DFT results

HfCrN2 [P-3m1] / LDA (remark: doubtful: it includes the strain energy of another functional's geometry) / formation energy per atom: -1.14 eV per atom
MgLaInO4 [I4mm] / r2SCAN / formation energy per atom: -2.61 eV per atom
CoAgB2 [Amm2] / PBE / formation energy per atom: 0.30 eV per atom
TiMg [P4/mmm] / r2SCAN+rVV10 (remark: doubtful: it includes the strain energy of another functional's geometry) / formation energy per atom: 0.17 eV per atom
AlIn3SbP3 [R3m] / PBE+D3 / formation energy per atom: -0.25 eV per atom
Ba2SrHf3O9 [P4/mmm] / r2SCAN / formation energy per atom: -3.74 eV per atom
ZrSiC2 [P63mc] / PBEsol / formation energy per atom: 0.02 eV per atom
TiReSe4 [P-6m2] / rev-vdW-DF2 / formation energy per atom: -0.58 eV per atom
ThCu2H2 [P6/mmm] / SevenNet-0 (machine-learned potential) / formation energy per atom: -0.30 eV per atom
CuFePt3Ni3 [P-4m2] / RPBE (remark: doubtful: it includes the strain energy of another functional's geometry) / formation energy per atom: -0.16 eV per atom
MnFeCo3Ni3 [P-4m2] / PBEsol / formation energy per atom: -0.02 eV per atom
InLiO [C2/m] / PBEsol / formation energy per atom: -1.11 eV per atom
InGaAlSb3 [P3m1] / revTPSS / formation energy per atom: -0.06 eV per atom
Al4Sb3P [Amm2], Ima2 order / PBEsol / formation energy per atom: -0.17 eV per atom
MgCr2Ni4Ge6 [Cmmm] / PBE / formation energy per atom: -0.17 eV per atom
orthorhombic Ca3NAs / PW91 (remark: doubtful: it includes the strain energy of another functional's geometry) / formation energy per atom: -1.30 eV per atom
Cu2GaBS4 [I-4] / PET-OMAD-S (machine-learned potential) / formation energy per atom: -0.51 eV per atom
B2 TiAl / PBE / formation energy per atom: -0.27 eV per atom; vs experimental value: TiAl (P4/mmm): formation enthalpy = -72.81 kJ/mol, or -0.3773 eV/atom
Sn2STe3 [P3m1] / rev-vdW-DF2 / formation energy per atom: -0.10 eV per atom
MnFe2 [C2/m] / PET-OMat-S (machine-learned potential) / formation energy per atom: 0.04 eV per atom
NdAuAl [P63/mmc] / MACE-MPA-0 (machine-learned potential) / formation energy per atom: -0.71 eV per atom
PbGeSeTe [P4/mmm] / SCAN (remark: doubtful: it includes the strain energy of another functional's geometry) / formation energy per atom: -0.17 eV per atom
Ga5AlN6 [P3m1] / rSCAN (remark: doubtful: it includes the strain energy of another functional's geometry) / formation energy per atom: -0.78 eV per atom
KHSO4 [P21/c] / LAK (remark: doubtful: it includes the strain energy of another functional's geometry) / formation energy per atom: -1.72 eV per atom; vs experimental value: KHSO4 (Pbca): formation enthalpy = -1160.6 kJ/mol (298.15 K)